- ScCu<sub>2</sub>AlO<sub>4</sub> (scandium copper aluminum oxide) (P-3m1, no. 164): HSE theoretical minimum direct band gap 3.635 eV
- Mg<sub>2</sub>SiS<sub>4</sub> (Fd-3m, no. 227): GGA-PBEsol theoretical minimum direct band gap 1.191 eV
- GeSi<sub>2</sub> (I-4m2, no. 119), -3% (001) biaxial strain, out-of-plane dimension fixed: GFN1-xTB (tight binding) (remark: doubtful: the gap is so narrow that the bands may be crossed or inverted) theoretical minimum direct band gap 0.564 eV
- CdSiP<sub>2</sub> chalcopyrite, under biaxial strain of +1% in the (100) plane: r²SCAN0 theoretical minimum direct band gap 2.871 eV; vs experiment: unstrained CdSiP2 (I-42d): smallest direct gap 2.65 eV (298 K)
- Rh4Bi4Se3S (R3), +1.6% uniaxial strain along [11-20]: HISS+SOC theoretical minimum direct band gap 1.212 eV, energy relative to the unstrained structure 2.728 meV atom⁻¹, σ (uniaxial, tension positive) 2.677 GPa
- rhombohedral Bi<sub>2</sub>Te<sub>3</sub> (R-3m, no. 166), ε = -3.6% along [1-100], all other strain components zero: HISS theoretical minimum direct band gap 0.875 eV; vs experiment: unstrained Bi2Te3 (R-3m): smallest direct gap 0.18 eV
- Ba2InO3F (P4/nmm), +1% biaxial strain in the (001) plane: GW (G0W0@HSE06) theoretical minimum direct band gap 4.986 eV
- YLuV2Se8 (I-4), -0.75% biaxial strain in the (001) plane: HSE theoretical minimum direct band gap 0.874 eV
- GaScIn<sub>2</sub>N<sub>4</sub> (gallium scandium indium nitride) (Cm, no. 8), under biaxial strain of +2% in the (100) plane: HSE theoretical minimum direct band gap 2.313 eV, energy relative to the unstrained structure 12.61 meV atom⁻¹, average in-plane stress (tensile positive) 8.509 GPa
- HgZn<sub>4</sub>Te<sub>5</sub> (mercury zinc telluride) (R3m, no. 160), external pressure of 0.5 GPa: HSE theoretical minimum direct band gap 1.319 eV
- AlIn<sub>3</sub>P<sub>3</sub>Sb (Pm, no. 6), uniaxial [100] strain of -2.4%: HSE theoretical minimum direct band gap 1.029 eV, energy relative to the unstrained structure 2.915 meV atom⁻¹, σ (uniaxial, tension positive) -1.429 GPa
- TeO<sub>2</sub> (C2, no. 5), external pressure of 1.5 GPa: HSE theoretical minimum direct band gap 4.283 eV; vs experiment: TeO2 (alpha-TeO2 (paratellurite), P41212) at ambient pressure: smallest direct gap 3.79 eV (powder, diffuse reflectance spectroscopy)
- ferroelectric orthorhombic ZrO<sub>2</sub>: HSE theoretical minimum direct band gap 5.652 eV; vs experiment: ZrO2 (monoclinic, P21/c): smallest direct gap 5.3 eV (electron energy loss spectroscopy)
- Si<sub>3</sub>Ge<sub>2</sub>Sn (I-4m2, no. 119): HSE theoretical minimum direct band gap 0.799 eV
- Ti<sub>2</sub>Rh<sub>2</sub>AsP (P-4m2, no. 115): LDA (VWN) theoretical minimum direct band gap 0.776 eV
- Ba-Ca-Zn-Bi compound BaCaZnBi<sub>2</sub> (Cmc2<sub>1</sub>, no. 36), under biaxial strain of +1% in the (001) plane: HSE12 theoretical minimum direct band gap 0.594 eV
- KBiS<sub>2</sub> (potassium bismuth sulfide) (R3m, no. 160), external pressure of 3 GPa: HSE theoretical minimum direct band gap 2.380 eV; vs experiment: KBiS2 (alloy, Fm-3m) at ambient pressure: band gap 1.23 eV (diffuse reflectance)
- InGaSeTe (P3m1, no. 156): HSE06+D3 theoretical minimum direct band gap 0.910 eV
- LiSnBr3 (P21/m), +2.25% shear strain between [100] and [010]: HSE12s theoretical minimum direct band gap 3.507 eV
- Cu<sub>2</sub>TeI<sub>6</sub> (R-3, no. 148): HSE06+D3 theoretical minimum direct band gap 2.118 eV
- InGaZnO<sub>4</sub> (indium gallium zinc oxide) (R3m, no. 160), external pressure of 5 GPa: GW (G0W0@r²SCAN) theoretical minimum direct band gap 3.330 eV; vs experiment: InGaZnO4 (R-3m) at ambient pressure: band gap 3.27 eV (powder, optical gap)
- InMgF<sub>3</sub> (indium magnesium fluoride) (Pm-3m, no. 221): DD-r²SCANH theoretical minimum direct band gap 5.202 eV
- Te<sub>2</sub>Se (P6<sub>3</sub>mc, no. 186), uniaxial [1-100] strain of +1%: GW (G0W0@r²SCAN) theoretical minimum direct band gap 0.783 eV
- CsZnCuSe<sub>2</sub> (cesium zinc copper selenide) (Cmme, no. 67): DD-RSH-CAM theoretical minimum direct band gap 4.165 eV
- LaBiO<sub>2</sub>I<sub>2</sub> (P4mm, no. 99): GGA-PBEsol theoretical minimum direct band gap 1.916 eV
- CdSiN<sub>2</sub> (I-42d, no. 122): HSE theoretical minimum direct band gap 3.488 eV
- HgMoO4 (C2/c), +1.2% biaxial strain in the (100) plane: DD-RSH-CAM theoretical minimum direct band gap 4.867 eV
- MgCu<sub>2</sub>HfTe<sub>4</sub> (magnesium copper hafnium telluride) (I-42m, no. 121): vdW-DF3-opt2 theoretical minimum direct band gap 0.887 eV
- GaBr2I (P63/mmc), -1% biaxial strain in the (11-20) plane: HSE theoretical minimum direct band gap 2.045 eV
- PbSbO2I (I4mm): B3PW91 theoretical minimum direct band gap 2.853 eV; vs experiment: PbSbO2I (alloy, I4/mmm): band gap 2.48 eV (UV/Vis diffuse reflectance)
- orthorhombic Li2RbSb (#38): HSE theoretical minimum direct band gap 1.157 eV
- CaIn<sub>2</sub>O<sub>4</sub> (calcium indium oxide) (Fd-3m, no. 227), -3.6% (001) biaxial strain, out-of-plane dimension fixed: HSE theoretical minimum direct band gap 3.951 eV, energy relative to the unstrained structure 35.99 meV atom⁻¹, average in-plane stress (tensile positive) -12.07 GPa; vs experiment: unstrained CaIn2O4 (Pnma): band gap 3.2 eV (powder, approximate, RuO2-loaded photocatalyst)